First-principles data

1. Ga2SeS, sheet, +2% uniaxial strain along a shortest lattice vector, other dimensions held: PW91 calculated smallest direct gap 1.869 eV
2. tetragonal Ba4RbSb3O [I4/mcm], (001) plane strained biaxially by +1%: PBEsol calculated smallest direct gap 0.992 eV
3. rhombohedral Cd5LiO3F5 [R3m], (0001) plane strained biaxially by +1%: HSE06@PBE calculated smallest direct gap 2.323 eV
4. trigonal MoWS2Te2 [P3m1], -0.8% axial strain in the [1-100] direction: HSE06@PBE calculated smallest direct gap 1.894 eV
5. monoclinic InKP2S7 [C2]: HSE06@PBE calculated smallest direct gap 3.127 eV
6. trigonal Sn3S2Se4 [P3m1]: HSE06 calculated smallest direct gap 1.555 eV
7. delafossite TaAgN2: SCAN calculated smallest direct gap 1.411 eV
8. orthorhombic TaYO4 [Cmmm]: GW (G0W0@LDA) calculated smallest direct gap 4.499 eV; vs experiment: TaYO4 (C2/c): band gap = 5.0 eV (transmittance)
9. trigonal Pb3S2Se [P-3m1], +1.5% strain along [11-20], no Poisson relaxation: HSE06@PBE calculated smallest direct gap 0.638 eV
10. In3GaN4 [Pm]: HSE06 calculated smallest direct gap 1.072 eV
11. hexagonal WO3 [P6/mmm], at p = 8 GPa: PBEsol calculated smallest direct gap 1.413 eV; vs experiment: WO3 (P21/c) at ambient pressure: smallest direct gap = 3.5 eV (direct optical gap, photoelectrochemical)
12. monoclinic ZrHfO4 [Pc], (100) plane strained biaxially by +1%: PBE calculated smallest direct gap 4.196 eV
13. MgCdGa4O8 [F-43m], +1% biaxial strain in the (001) plane: rSCAN calculated smallest direct gap 2.590 eV
14. YGe2InTe5 [P3m1]: LAK calculated smallest direct gap 0.812 eV
15. monoclinic GeSi4 [Cm]: PBE calculated smallest direct gap 0.937 eV
16. chalcopyrite InLiTe2, (001) biaxial strain, ε_∥ = +4.5%, ε_⊥ = 0: HSE06 calculated smallest direct gap 1.930 eV; vs experiment: unstrained InLiTe2 (chalcopyrite, I-42d): band gap = 1.46 eV